- Sr2Sb [I4/mmm], (100) surface, 4.9 Å film: DFT-LDA ionisation energy 2.44 eV
- Pt3Cu2 [R-3m]: PET-MAD-S 1.6 (machine-learned potential) GH 79.11 GPa, VRH-averaged elastic modulus E 211.3 GPa, single-crystal elastic constant C11 345.8 GPa, single-crystal elastic constant C12 148.6 GPa, single-crystal elastic constant C13 153.8 GPa, single-crystal elastic constant C33 323.9 GPa
- CoTi2 [Fd-3m, cubic], Zr replacing Ti (6-fold site), 1 in 16: DFT (PBEsol) average DOS within approximately ±0.4 eV of the Fermi level 1.145 states/eV per atom
- MoTa2Se4Te2 [P3m1, trigonal], Sb replacing Te (site 2 of 2), 1 in 8: hybrid DFT (HSE06) (remark: doubtful: it includes the strain energy of another functional's geometry) substitution energy E_sub 1.21 eV
- Cu3NiPt2 [I41/amd, tetragonal]: r2SCAN+rVV10 formation enthalpy -0.09 eV atom⁻¹
- YScCSe [R3m], (11-20) surface, 5.4 Å film: hybrid DFT (HSE06) CBM depth below vacuum 2.68 eV
- hafnium trisulfide [P21/m, monoclinic], La replacing Hf, 1 in 8: HSE06+D3(BJ) computed largest spacing between adjacent energy levels near the Fermi level 1.569 eV, computed energy of the lowest unoccupied state relative to the highest occupied state 0.321 eV, net spin magnetization integrated over the cell 1 μB, highest spin magnetic moment among all atomic sites 0.093 μB [measured: undoped HfS3 (ZrSe3 type, P21/m): optical gap 2.8 eV (optical absorption)]
- cobalt monosilicide(010) [P21/c, monoclinic], 8.7 Å film: DFT (r2SCAN) surface formation energy 2.18 J/m2
- rubidium calcium fluoride(101) [P4/mbm, tetragonal], 14.5 Å film: HISS computed minimum direct band gap 8.374 eV [measured: bulk RbCaF3 (Pm-3m): band gap 10.9 eV]
- ZrNCl, C substituting for N in a sheet, 1 in 8: DFT (r2SCAN) WF 6.91 eV
- RhCo4Ga5 [P4/mmm]: DFT (r2SCAN) (remark: doubtful) lowest optical phonon frequency at Γ (imaginary shown as negative) 73.34 cm⁻¹
- InGa3P3As [Pm]: PBEsol+D3(BJ) harmonic average of the effective mass of holes over crystal directions 0.178 mₑ
- GaCuHf2(110) [Fm-3m, cubic], 9.2 Å film: hybrid DFT (HSE06) WF 4.21 eV
- yttrium(III) selenide [R-3c, rhombohedral]: DFT (PBEsol) ⟨ε∞⟩ 7.470, directionally averaged long-wavelength refractive index 2.733
- ordered In0.4Ga0.6P0.4Sb0.6(010) [Cm, monoclinic], 4.2 Å film: HISS+SOC ionisation energy 5.64 eV
- thallium monotelluride [C2/c, monoclinic], Bi replacing Tl, 1 in 16: r2SCAN+SOC average DOS within approximately ±0.4 eV of the Fermi level 0.178 states/eV per atom
- SnCu4Ag [F-43m, cubic], Pb replacing Sn, 1 in 4: LDA (VWN) average DOS within approximately ±0.4 eV of the Fermi level 0.370 states/eV per atom
- Sc8P3S4 [C2/m, monoclinic], neutral missing S atom (site 2 of 3), 30-atom cell, from the pure elements: DFT (r2SCAN) formation enthalpy 5.27 eV
- RuGeSi [P4/nmm, tetragonal]: r2SCAN+SOC volume 15.1 Å³ per atom
- In3Pt12Fe [P4/mmm, tetragonal], neutral Fe antisite on the Pt site (site 4 of 5), 32-atom cell, from the pure elements: DFT (r2SCAN) formation enthalpy 0.06 eV
- Al2Ga8Zn [P4/mmm, tetragonal], neutral missing Al atom, 33-atom cell, from the pure elements: hybrid DFT (HSE06) (remark: doubtful: it includes the strain energy of another functional's geometry) formation enthalpy -0.06 eV
- cinnabar-type mercuric oxide, Se replacing O, 1 in 12: LAK (remark: doubtful: it includes the strain energy of another functional's geometry) substitution energy E_sub 1.00 eV
- MgSc2CSn [P2/m, monoclinic], Zn replacing Mg, 1 in 6: hybrid DFT (HSE06) substitution energy E_sub 0.64 eV
- ordered Ba0.25Sr0.75O [Amm2, orthorhombic]: DFT (PBEsol) (remark: doubtful: two programs disagree under PBEsol) formation enthalpy -2.63 eV atom⁻¹
- La2IrPd [P21/m], (010) surface, 8.7 Å film: DFT (PBEsol) WF 3.09 eV
- Zn2InSb2 [P-3m1]: hybrid DFT (HSE06) (remark: doubtful: it includes the strain energy of another functional's geometry) formation enthalpy -0.05 eV atom⁻¹
- ordered Mg0.2Cd0.4Hg0.4S(100) [Imm2, orthorhombic], 8.2 Å film: HSEsol computed minimum direct band gap 2.064 eV
- ordered Hf1.25Zr0.25Ti0.5N [P1, triclinic], neutral missing Hf atom (site 4 of 4), 36-atom cell, from the pure elements: hybrid DFT (HSE06) (remark: doubtful: it includes the strain energy of another functional's geometry) formation enthalpy 4.12 eV
- VHf3C4 [Pm-3m, cubic]: hybrid DFT (HSE06) average DOS within approximately ±0.4 eV of the Fermi level 0.244 states/eV per atom
- Co5Ti3 [Pbam, orthorhombic], neutral H interstitial, 32-atom cell: DFT (r2SCAN) (remark: doubtful: two programs disagree under PBEsol) net spin magnetization integrated over the cell 15.64 μB
- magnesium orthosilicate [P-3m1, trigonal], Br replacing O (site 1 of 2), 1 in 24: DFT (PBEsol) (remark: doubtful: the cell isn't fully relaxed) substitution energy E_sub 9.31 eV
- Co8NbTa2Ti [Cm, monoclinic]: DFT (r2SCAN) average DOS within approximately ±0.4 eV of the Fermi level 1.087 states/eV per atom, spin polarisation in the vicinity of the Fermi level 1.33 %, highest spin magnetic moment among all atomic sites 1.536 μB